Computed values

- SrTe3 [P-421m], (100) surface, 7.8 Å film: PBEsol avg. NN distance r_NN 3.068 Å, film thickness t from the outermost nuclear positions 6.880 Å, shortest nearest-neighbor distance 2.940 Å
- GeTe [P3m1, #156]: vdW-DF-C09 average volume per atom 30.3 Å3/atom [lab value: GeTe (Fm-3m): volume 27.27 Å³/atom (diffraction)]
- CoPt2Ni3 [P3m1]: r2SCAN transverse acoustic velocity v_T in polycrystalline form 2.630 km s⁻¹, θ_D from the mean sound velocity 376.3 K
- AlBaGaTe4, (100)-oriented slab, about 8 Å thick (on the ordered crystal's own axes): HSEsol calculated energy gap 2.30 eV
- AlPdY(001) slab [Pnma, #62], 15.3 Å film: r2SCAN vacuum work function 3.23 eV
- ordered Cs0.5K1.5LiSb [Pm, #6]: r2SCAN formation energy referenced to the Cmcm phases of K2LiSb and Cs2LiSb 11.52 meV per atom
- CaP4 [P21/c, #14]: PBEsol (remark: doubtful: the gap is so narrow that the bands may be inverted) electron effective mass 0.72 m₀
- As2Ba3P [P-62m, #189], neutral phosphorus antisite on the arsenic site (PAs), 36-atom cell, from the pure elements: SevenNet-l3i5+D3(BJ) (machine-learned potential) formation enthalpy 0.03 eV
- AgIn4(110) slab [I4/m, #87], 9.8 Å film: optB88-vdW (remark: doubtful: it includes the strain energy of another functional's geometry) surface energy σ 0.43 J/m^2
- Ag2AlNi6Rh7 [I-42m, #121]: MACE-MPA-0 (machine-learned potential) Voigt–Reuss–Hill shear modulus 73.12 GPa, VRH Young's modulus 194.3 GPa, highest Γ-point phonon frequency of the simulation cell 252.4 cm-1, formation energy referenced to the P-4m2 phases of Al4Ni3Ag and Rh4Ni3Ag -69.68 meV per atom, VRH Poisson's ratio 0.329, v_L (polycrystal) 5.309 km s⁻¹
- Al3GaIn2N6 [Pm, #6], neutral indium monovacancy (VIn) (site 2 of 2), 24-atom cell: BEEF-vdW M_tot per cell 3 μB, maximum local spin moment 0.535 μB
- zinc-blende BeS [F-43m], Sb substituting for Be, 1 in 16: DSH calculated largest energy gap near the Fermi level 1.925 eV, calculated HOMO-LUMO energy gap ΔE_HL 0.000 eV [lab value: undoped BeS (F-43m): band gap 5.5 eV]